How well do first-principles methods describe Yb2Zn17 (R-3m)?

Volume
- measured: 16.38 Å³/atom (diffraction)
- calculated, r2SCAN: 15.51 Å³/atom